{"formula": "Ti2Rh", "sg": "I4/mmm", "xc": "SCAN+rVV10", "electronic DOS in a window of about ±0.2 eV centered on the Fermi energy [states/eV per atom]": 0.417, "avg. Fermi velocity vF [10⁵ m/s]": 4.355}
{"formula": "Lu3RhNi2", "sg": "P4/mmm", "xc": "HSE06", "lowest zone-center optical phonon frequency (negative if imaginary) [cm⁻¹]": 55.38}
{"formula": "tetragonal AlPd3Pt4", "sg": "I4/mmm, No. 139", "xc": "r2SCAN", "remark": "without LO-TO splitting", "maximum zone-center phonon frequency (no LO-TO splitting) [cm⁻¹]": 252}
{"formula": "monoclinic Cs2SSe3Sn2Sr", "sg": "Cm, No. 8", "xc": "LDA", "remark": "doubtful: it includes the strain energy of another functional's geometry", "formation energy per atom [eV/atom]": -1.11}
{"formula": "monoclinic HfLi2MgSe4", "sg": "P2/m, No. 10", "xc": "PBEsol", "remark": "doubtful", "electron effective mass [mₑ]": 0.35}
{"formula": "La2TeS", "sg": "R-3m", "xc": "r2SCAN", "electronic DOS in a window of about ±0.2 eV centered on the Fermi energy [states/eV per atom]": 0.350, "avg. Fermi velocity vF [10⁵ m/s]": 3.678, "direction-averaged Drude plasma frequency [eV]": 2.099, "unscreened plasma energy in the basal plane [eV]": 2.439, "ρ0λ averaged over transport directions [10⁻¹⁶ Ω m²]": 47.79, "ρ0λ within the basal plane [10⁻¹⁶ Ω m²]": 36.06}
{"formula": "cinnabar CdTe", "sg": "P3121", "xc": "Stillinger-Weber (force field)", "remark": "without LO-TO splitting", "maximum zone-center phonon frequency (no LO-TO splitting) [cm⁻¹]": 143, "experiment": "CdTe (F-43m): highest zone-centre phonon 141 cm⁻¹ (Raman scattering)"}
{"formula": "Mg3Al3Sb3SO2", "sg": "Cm", "case": "on the lattice of Cd3Al3Sb3SO2", "xc": "HSEsol", "calculated energy gap [eV]": 0.49}
{"formula": "orthorhombic Mo2Ta", "sg": "Cmcm, No. 63", "case": "at the lattice parameters of WMo2", "xc": "r2SCAN", "electron-phonon coupling strength λ": 0.268, "electron mean free path at 300 K [nm]": 17.33}
{"formula": "tetragonal ordered Cd0.5Zn0.5Se", "sg": "P-4m2, No. 115", "case": "+1% equibiaxial strain in (001)", "xc": "PBEsol", "remark": "doubtful", "⟨ε∞⟩": 8.580, "direction-averaged n(0)": 2.929}
{"formula": "Cs2HgBr", "sg": "Cmcm", "xc": "PBEsol", "cell volume per atom [Å³ per atom]": 48.6}
{"formula": "monoclinic Ag2Al2SSe3", "sg": "C2, No. 5", "xc": "SOGGA11", "formation energy per atom [eV/atom]": -0.63}
{"formula": "tetragonal ordered Mg0.2Cd0.8Te", "sg": "I-4m2, No. 119", "xc": "r2SCAN", "unit-cell parameter a [angstrom]": 4.629, "c [angstrom]": 32.62, "mass density [g/cm3]": 5.283, "avg. NN distance rNN [angstrom]": 2.827}
{"formula": "Nb3Ru", "sg": "Fm-3m", "xc": "PBEsol", "cell volume per atom [Å³ per atom]": 16.3}
{"formula": "trigonal As2EuMg2", "sg": "P-3m1, No. 164", "case": "-1.5% equibiaxial strain in (0001)", "xc": "HSE06", "cell volume per atom [Å³ per atom]": 24.1}
{"formula": "monoclinic Cl2HgI2Pb2", "sg": "Cm, No. 8", "xc": "vdW-DF-cx", "remark": "doubtful: it includes the strain energy of another functional's geometry", "alloy formation enthalpy from the C2/m parent compounds HgPb2Cl4 and HgPb2I4 [meV/atom]": -5.940}
{"formula": "HfTiCN", "sg": "R3m", "case": "at 7.5 GPa", "xc": "OFR2", "electronic DOS in a window of about ±0.2 eV centered on the Fermi energy [states/eV per atom]": 0.289, "avg. Fermi velocity vF [10⁵ m/s]": 6.866}
{"formula": "cubic OScY3", "sg": "Pm-3m, No. 221", "xc": "PBEsol", "electronic DOS in a window of about ±0.2 eV centered on the Fermi energy [states/eV per atom]": 1.166, "G_VRH [GPa]": 30.48, "E_VRH [GPa]": 80.12, "second-order elastic constant C11 [GPa]": 90.02, "second-order elastic constant C12 [GPa]": 62.93, "second-order elastic constant C44 [GPa]": 51.98}
{"formula": "monoclinic HfN2NbTi2", "sg": "Pm, No. 6", "xc": "r2SCAN", "electronic DOS in a window of about ±0.2 eV centered on the Fermi energy [states/eV per atom]": 0.434, "direction-averaged Drude plasma frequency [eV]": 3.221, "ρ0λ averaged over transport directions [10⁻¹⁶ Ω m²]": 17.24}
{"formula": "monoclinic Br7Ca2IPb2", "sg": "Cm, No. 8", "xc": "rVV10", "remark": "without LO-TO splitting", "maximum zone-center phonon frequency (no LO-TO splitting) [cm⁻¹]": 209}
{"formula": "Te2Se", "sg": "R3m", "xc": "LDA", "cell volume per atom [Å³ per atom]": 28.7}
{"formula": "trigonal ordered In0.5Al0.5N", "sg": "P3m1, No. 156", "case": "uniaxial strain ε = -0.75% along [0001]", "xc": "r2SCAN", "cell volume per atom [Å³ per atom]": 12.9}
{"formula": "tetragonal Eu4OSb2", "sg": "I4/mmm, No. 139", "xc": "MACE-MPA-0 (machine-learned potential)", "formation energy per atom [eV/atom]": -1.64}
{"formula": "CsRbCl2", "sg": "P4/mmm", "xc": "PET-MAD-S 1.6+D3(BJ) (machine-learned potential)", "formation energy per atom [eV/atom]": -2.31}